Calculated properties

Measurements on YSe (Fm-3m) find a volume of 23.19 Å³/atom (diffraction). With DFT-PBEsol, we obtain for rock-salt YSe (Fm-3m) a V/N of 23 Å^3/atom. With MACE-MPA-0 (machine-learned potential), we obtain for MgBeZn2Se4 (I-42m) (remark: without LO-TO splitting) an ω_max(Γ) of 451 1/cm. Calculations on thortveitite-type scandium digermanate (C2/m, No. 12) (pressure: 6 GPa) with HSE06+BSE yield a median photon energy hν for optical transitions of 8.486 eV. With WC, we obtain for Rh4CuAl5 (P4/mmm) (-2.4% biaxial strain in the (001) plane) (remark: doubtful) an average DOS within approximately ±0.2 eV of the Fermi level of 0.254 states/eV per atom.